* AgGaSeS (space group I212121), -1% biaxial strain in the (001) plane: GLLB-SC calculated band gap 1.77 eV [observed: AgGaSeS (alloy, I-42d): band gap = 2.33 eV (nanostructure, UV-vis absorption edge extrapolation)]
* LiPtGa<sub>2</sub> (space group Fm-3m): DFT (PBEsol) volume 14.2 Å³ per atom [observed: volume = 13.87 Å³/atom (diffraction)]
* InAlGe (space group P6<sub>3</sub>/mmc): DFT (PBE) (remark: doubtful) density of states within about 0.2 eV of the Fermi level 0.413 states/eV per atom
* niobium dioxide, two-dimensional crystal: DFT (PBE) density of states within about 0.2 eV of the Fermi level 0.969 states/eV per atom
* rock-salt lead telluride (space group Fm-3m), +2% biaxial (001) strain at constant perpendicular cell length: GW (G0W0 from PBEsol) calculated smallest direct gap 1.103 eV [observed: unstrained PbTe (rocksalt, Fm-3m): smallest direct gap = 0.32 eV (300 K, direct)]
* WAlN<sub>2</sub> (space group P3m1), (0001) plane strained biaxially by -1.2%: PET-OMAD-S (machine-learned potential) volume 10.9 Å³ per atom
* NbTiO<sub>4</sub> (space group Cmmm): DFT-LDA (remark: doubtful: it includes the strain energy of another functional's geometry) formation energy -3.16 eV per atom
* AuPd<sub>4</sub>In<sub>3</sub> (space group P-6m2): DFT-LDA calculated band gap 0.00 eV